Q: What does r2SCAN+rVV10 give for BiKO4Ti [P21/c]?
A: The minimum splitting between the top two valence bands near the VBM is 0.00 eV, the m_h* along the lightest direction is 2.09 m0, the depth of the highest opposite-spin valence state below the valence band maximum is 0.00 eV and the vertical energy spacing from the valence band edge to the next band below is 0.00 eV.

Q: What does DFT (r2SCAN) give for a (10-10)-oriented BiSc surface [P63/mmc] (remark: on (10−10), N next to Sc, H to Bi and Sc)?
A: The r2SCAN activation energy for dissociation of adsorbed NH3 is 1.07 eV and the energy of the NH3 dissociation transition state with the r2SCAN functional is -0.15 eV.

Q: What does DFT (r2SCAN) give for a (102)-oriented AsCo2GaTa2 surface [I-42d] (non-spin-polarized)?
A: The WF is 4.36 eV.

Task: estimate the DFT (r2SCAN) result for V_N⁰ in CoMn3MoN5 [Cmc21].
Answer: net moment change per monovacancy (ΔM_vac) 0.48 μB

Task: estimate the r2SCAN+rVV10 result for Cl3NiPr3 [I4132].
Answer: atomic volume 27.6 Å³ per atom

Task: estimate the DFT (r2SCAN) result for O10SnTa2Te [P1].
Answer: ΔE_f -2.19 eV per atom

Q: What does vdW-DF-cx give for LaTe3 [P21/m]?
A: The crystal density is 6.33 g cm⁻³, the energy above the lowest-energy combination of other phases is 224 meV/atom and the DOS(E_F) is 0.70 per eV per atom.
When LaTe3 (orthorhombic (pseudotetragonal), Cmcm) is measured, the density is 6.88 g/cm³.

Task: estimate the DFT (r2SCAN) result for CMg2Mo2 [P-3m1].
Answer: crystal density 5.28 g cm⁻³, energy of cohesion 4.45 eV per atom and DOS(E_F) 0.737 per eV per atom

Q: What does DFT (r2SCAN) give for Ti3Cu4Sn4 [P-43m]?
A: The crystal density is 6.79 g cm⁻³ and the energy of cohesion is 4.02 eV per atom.

Task: estimate the DFT (r2SCAN) result for Bi4O7 [P-1].
Answer: crystal density 9.15 g cm⁻³, energy above the lowest-energy combination of other phases -13 meV/atom and energy of cohesion 3.83 eV per atom

Task: estimate the hybrid DFT (HSE06) result for AgGaMg3Te5 [C222].
Answer: calculated minimum direct band gap 1.86 eV and bandgap calculated with spin–orbit coupling (SOC) 1.60 eV

Task: estimate the DFT (r2SCAN) result for a (0001)-oriented N7O2Zr8 surface [R-3m].
Answer: surface energy per unit area 0.15 J m-2

Task: estimate the DFT (r2SCAN) result for Cu2LiNb [I-4] (face: (0 0 1)).
Answer: weighted surface energy of the Wulff shape 0.78 J m-2, relative area of the most exposed facet family in the Wulff construction 61 %, Wulff shape flatness 3.15, elongation of the equilibrium crystal shape 1, particle sphericity from the Wulff construction 0.73 and energy of formation of a 5 nm nanocrystal 0.242 eV per atom

Task: estimate the DFT (r2SCAN) result for LiO4TaZn [Imma].
Answer: ΔE_f -2.48 eV per atom

Task: estimate the DFT (r2SCAN) result for the (11-1) surface of Hf(CN2)2 [C2/c].
Answer: IP 6.71 eV

Task: estimate the DFT (r2SCAN) result for V_Zn⁰ in MgTe2Zn [I-42d] (Zn-rich).
Answer: energy of formation 3.18 eV

Q: What does DFT (r2SCAN) give for a (11-20)-oriented GaO3Sc surface [P63cm] (remark: with the H2O split)?
A: The E_ads(H2O) is -1.38 eV.

Task: estimate the the study of doping limits (r2SCAN, against HSE06's band edges) result for Al2Si34C35O [Pm].
Answer: p-type doping limit relative to the valence band maximum 0.75 eV, n-type dopability limit below the conduction-band minimum (CBM) 1.12 eV and lower of the n-type and p-type doping limits 0.75 eV

Task: estimate the DFT (r2SCAN) result for YOF [P21/c].
Answer: ΔE_f -4.20 eV per atom
Measurements on YOF (R-3m) find a formation enthalpy of -1235 kJ/mol (powder, 298 K, oxide melt drop solution calorimetry).

Q: What does hybrid DFT (HSE06) give for As7Be4SbSi4 [P1]?
A: The total magnetic moment per atom is 0.00 Bohr magnetons per atom.

Task: estimate the r2SCAN, harmonic result for Ge2Si13Ti33 [I422].
Answer: softest optical mode frequency at the Γ point (r2SCAN, negative for an unstable mode) 68 cm⁻¹, highest Γ-point phonon frequency without LO-TO splitting (r2SCAN) 452 cm⁻¹, min. cell-doubling phonon freq. (r2SCAN, imaginary as negative) 51 cm⁻¹, largest imaginary phonon frequency (r2SCAN, given as negative, 0 if none) 0 cm⁻¹, upper limit of the r2SCAN phonon spectrum 452 cm⁻¹ and average phonon frequency ⟨ω⟩ calculated with r2SCAN 253 cm⁻¹

Q: What does DFT (r2SCAN) give for Al2SSe [R3m]?
A: The ΔE_f is -0.92 eV per atom.

Task: estimate the r2SCANh result for Be7Ge8MgN16 [P1].
Answer: crystal density 4.91 g cm⁻³ and energy above the lowest-energy combination of other phases 26 meV/atom

Task: estimate the DFT (r2SCAN) result for CsCo43Ni2 [P-31m].
Answer: ΔE_f 0.06 eV per atom

Q: What does DFT (r2SCAN) give for a (310)-oriented Co5Fe4 surface [I4/mmm]?
A: The WF is 4.07 eV.

Task: estimate the HSEsol result for CaP2Si [I-42d].
Answer: total magnetic moment per atom 0.00 Bohr magnetons per atom

Task: estimate the r2SCAN+rVV10 result for S2V [P63/mmc].
Answer: bulk modulus B 44 GPa

Task: estimate the DFT (r2SCAN) result for La2Sb2O7Cl2 [C2/m].
Answer: calculated minimum direct band gap 2.58 eV

Q: What does DFT (r2SCAN) give for Ir2O6Pt [P42/mnm]?
A: The ΔE_f is -0.82 eV per atom.

Task: estimate the DFT (r2SCAN) result for Pd13Si2 [P-1].
Answer: shear modulus G 36 GPa and tensile modulus 102 GPa

Task: estimate the hybrid DFT (HSE06) result for orthorhombic N2SiZn [Pna21].
Answer: calculated band-gap energy 4.85 eV

Q: What does DFT (r2SCAN) give for γ′-Fe2NNi2?
A: The total magnetic moment per atom is 1.35 Bohr magnetons per atom.